Simulation summary

With DFT (PBE), we obtain for a neutral Se vacancy (V_Se) (site 5 of 5) in Cd6Se5Te (space group P1) (24-atom simulation cell) a calculated widest gap near the Fermi level of 0.799 eV and a calculated gap between filled and empty levels of 0.799 eV.
Calculations on a Sb substitutional on Ge (Sb_Ge) (next to 2 S and 1 Se) in Ge2SSe (space group P21/m) (on 1 of 16 sublattice sites) with DFT-LDA yield a calculated widest gap near the Fermi level of 0.837 eV and a calculated gap between filled and empty levels of 0.000 eV. Measurements on undoped Ge2SSe (alloy, Pnma) find a band gap of 1.28 eV (optical absorption).
With DFT (PBE), we obtain for a neutral Bi vacancy in Bi2O2Se (space group I4/mmm) (25-atom cell) (remark: doubtful: the moment doesn't fit the electron count, so bands are partly filled on this k-mesh) a calculated widest gap near the Fermi level of 1.008 eV and a calculated gap between filled and empty levels of 0.000 eV.
Calculations on Cd substituting for In in CuAu-ordered AlInAs2 (space group P-4m2) (under +2.4% of biaxial strain in the (001) plane (on the ordered crystal's own axes), 25% Cd) with DFT (PBEsol) yield a calculated widest gap near the Fermi level of 0.502 eV and a calculated gap between filled and empty levels of 0.000 eV.
With DFT (PBE), we obtain for a neutral N vacancy (V_N) (site 4 of 6) in In5AlN6 (space group P3m1) (36-atom simulation cell) a calculated widest gap near the Fermi level of 0.283 eV and a calculated gap between filled and empty levels of 0.000 eV.
Calculations on a neutral Ba vacancy (V_Ba) in Ba2ZrSnO6 (space group P4/mmm) (30-atom simulation cell) with DFT (PBE) (remark: doubtful: the moment doesn't fit the electron count, so bands are partly filled on this k-mesh) yield a calculated widest gap near the Fermi level of 3.172 eV and a calculated gap between filled and empty levels of 0.000 eV. Experimentally, undoped BaZr0.5Sn0.5O3 (alloy, Pm-3m) has a band gap of 4.2 eV (UV-vis diffuse reflectance at room temperature).
Calculations on a Ge substitutional on Si (Ge_Si) in stishovite (silica) (space group P42/mnm) (on 1 of 8 sublattice sites) with DFT (PBE) yield a calculated widest gap near the Fermi level of 4.783 eV and a calculated gap between filled and empty levels of 4.783 eV. Experiment gives undoped SiO2 (P42/mnm) an optical gap of 8.75 eV (single crystal, 290 K, optical absorption threshold).
Calculations on a neutral O vacancy (6-fold site) in Sr2ZnMoO6 (space group I4/m) (30-atom cell) with r2SCAN meta-GGA yield a calculated widest gap near the Fermi level of 1.880 eV and a calculated gap between filled and empty levels of 0.200 eV. Experimentally, undoped Sr2ZnMoO6 (I4/m) has a band gap of 2.7 eV (powder, diffuse reflectance).
Calculations on zircon-type hafnium silicate with RPBE yield a calculated widest gap near the Fermi level of 5.251 eV and a calculated gap between filled and empty levels of 5.251 eV. Experiment gives HfSiO4 (amorphous) a band gap of 6.0 eV.
With DFT (PBEsol), we obtain for In2GaAlO6 (space group P-6m2) a calculated widest gap near the Fermi level of 1.849 eV and a calculated gap between filled and empty levels of 1.849 eV.
Calculations on Ge3Si3N8 (space group R3) with optB88-vdW yield a calculated widest gap near the Fermi level of 2.759 eV and a calculated gap between filled and empty levels of 2.759 eV.
Calculations on GaAl2As3 (space group P3m1) (+1% biaxial strain in the (0001) plane ({111} of the parent cubic lattice)) with HSE06 hybrid DFT yield a calculated widest gap near the Fermi level of 1.841 eV and a calculated gap between filled and empty levels of 1.841 eV.
Calculations on neutral Al on the In site (Al_In) in Sc3AlIn2N6 (space group P31m) (36-atom simulation cell) with r2SCAN meta-GGA yield a calculated widest gap near the Fermi level of 2.127 eV and a calculated gap between filled and empty levels of 2.127 eV.
With PBE0@PBE, we obtain for CsO3Cl (space group P21/m) a calculated widest gap near the Fermi level of 8.030 eV and a calculated gap between filled and empty levels of 8.030 eV.
With DFT-LDA, we obtain for a neutral Al vacancy (V_Al) (next to 1 As, 1 P and 2 Sb) in Al5PAs2Sb2 (space group Cm) (30-atom simulation cell) a calculated widest gap near the Fermi level of 0.591 eV and a calculated gap between filled and empty levels of 0.000 eV.
Calculations on a neutral Sc vacancy (V_Sc) (site 1 of 3) in YSc5N6 (space group C2/m) (24-atom simulation cell) with HSEsol (remark: doubtful: the moment doesn't fit the electron count, so bands are partly filled on this k-mesh) yield a calculated widest gap near the Fermi level of 0.872 eV, a calculated gap between filled and empty levels of 0.000 eV, a net spin moment of the cell of 2.249 μB and a largest spin moment on one atom of 0.277 μB.